Simulation summary

Formula & Space group & Case & experiment & Theory & Remark & Result \\
\hline
NiZn$_{2}$Ag$_{3}$Na$_{3}$O$_{6}$ & P31m & - & - & PET-OMat-S (machine-learned potential) & - & c$_{44}$ 5.11 GPa; Poisson's ratio ν$_{H}$ in the Hill approximation 0.407; longitudinal acoustic velocity (polycrystalline average) 3.712 km/s; polycrystalline transverse sound velocity 1.468 km/s; Θ$_{D}$ (elastic) 206.0 K \\
PoSe2 & R-3m & - & - & revM06 & - & calculated lowest direct bandgap 1.968 eV \\
SnGe$_{3}$Se$_{3}$Te & Amm2 & (100) plane strained biaxially by +2% & - & HSE & - & calculated lowest direct bandgap 0.765 eV; median energy of optical excitations 2.302 eV; strain energy 5.195 meV atom⁻¹; mean in-plane stress σ$_{∥}$ (positive = tensile) 1.683 GPa \\
SnY$_{3}$Mg$_{2}$ & P$\bar{3}$m1 & (0001) plane strained biaxially by -2.4% & - & MGGAC & - & DOS within ~0.2 eV of E$_{F}$ 0.465 states/eV per atom \\
Zr$_{2}$Si$_{3}$C$_{5}$ & I$\bar{4}$m2 & - & - & r²SCAN & - & DOS within ~0.2 eV of E$_{F}$ 0.082 states/eV per atom \\
ZnCuScMg & P4/nmm & - & - & PET-MAD-S 1.6 (machine-learned potential) & - & atomic volume 17 Å³/atom \\
AlGaAsSb & P2/m & - & - & AM05 & doubtful: it includes the strain energy of another functional's geometry & formation energy 0.0 eV/atom \\
InCuBr$_{4}$ & C2/m & (100) plane strained biaxially by -2.4% & - & r2SCAN+D3(BJ) & - & strain energy 7.707 meV atom⁻¹; mean in-plane stress σ$_{∥}$ (positive = tensile) -1.931 GPa \\
Ga2Al4AsP5 & P3m1 & - & - & GGA-PBEsol & - & formation energy -0.5 eV/atom \\
keatite (SiO$_{2}$) & - & ε_[110] = -4.5%, uniaxial & unstrained SiO2 (P43212): volume = 13.22 Å³/atom (293 K, diffraction) & Vashishta (force field) & - & atomic volume 13 Å³/atom \\
In$_{2}$CrZr$_{3}$C$_{2}$ & P3m1 & - & - & r2SCAN+rVV10 & - & calculated VBM–CBM gap 0.0 eV \\
GaBN$_{2}$ & P3m1 & - & - & GGA-PBEsol & - & c$_{13}$ 108.3 GPa; c$_{33}$ 688.4 GPa; c$_{44}$ 127.3 GPa; Poisson's ratio ν$_{H}$ in the Hill approximation 0.263; empirical-model Hv 20.86 GPa; longitudinal acoustic velocity (polycrystalline average) 9.034 km/s \\
InMn$_{4}$Zr & F$\bar{4}$3m & collinear uudd ordering & - & HSEsol & - & calculated VBM–CBM gap 0.0 eV \\
NbCs$_{2}$Cl$_{4}$I$_{2}$ & I4/mmm & - & - & PET-MAD-S 1.6 (machine-learned potential) & - & VRH shear modulus G 6.75 GPa; VRH Young's modulus 16.96 GPa; c$_{11}$ 23.07 GPa; c$_{12}$ 6.40 GPa; c$_{13}$ 8.25 GPa; c$_{33}$ 14.55 GPa \\
Ga$_{3}$Mn$_{2}$Zr & P4/mmm & - & - & PBEsol+DMFT & - & highest long-lived on-site d-electron moment in the paramagnetic (PM) phase 2.623 Bohr magnetons; largest instantaneous d-electron local moment 3.004 Bohr magnetons \\
TiCaSrO$_{4}$ & Cmcm & lattice fixed to that of SrCaGeO$_{4}$ & - & mBJ & doubtful & hole effective mass m$_{h}$* harmonically averaged over directions 1.667 mₑ \\
LuLaO$_{3}$ & P3m1 & ε_[11$\bar{2}$0] = +0.75%, uniaxial & - & GGA-PBEsol & - & mean transverse strain ε$_{trans}$ -0.338 % \\
Ba2IrO4 & I4/mmm & +2% biaxial strain in the (001) plane, other dimensions held & - & r²SCAN & - & avg. NN distance r$_{NN}$ 2.237 Å; min. O–1NN distance 2.052 Å; longest O bond length in the first coordination shell 2.065 Å \\
CoPd2PtTe6 & R-3 & at 1.5 GPa & - & SOGGA & - & DOS within ~0.2 eV of E$_{F}$ 0.465 states/eV per atom \\
AlMnNb & P6$_{3}$/mmc & magnetic ordering: ferromagnetic & - & MS0 & - & DOS within ~0.4 eV of E$_{F}$ 0.566 states/eV per atom; spin polarization P close to the Fermi level -3.27 %; largest atomic spin magnetic moment 3.130 Bohr magnetons \\
RbCsI$_{2}$O$_{6}$ & Pm & - & - & LMBJ & - & electron effective mass 0.65 mₑ \\
θ-CuAl$_{2}$ & I4/mcm & - & - & OFR2 & - & DOS within ~0.2 eV of E$_{F}$ 0.336 states/eV per atom \\
Al$_{4}$Au$_{2}$PtPdLa$_{2}$ & Amm2 & - & - & r2SCAN+SOC & doubtful: it includes the strain energy of another functional's geometry & formation energy -1.0 eV/atom \\
CoIrMo$_{2}$ & P4/mmm & - & - & GGA-PBEsol & - & softest optical mode frequency at q = 0 (negative if unstable) 144.3 cm-1 \\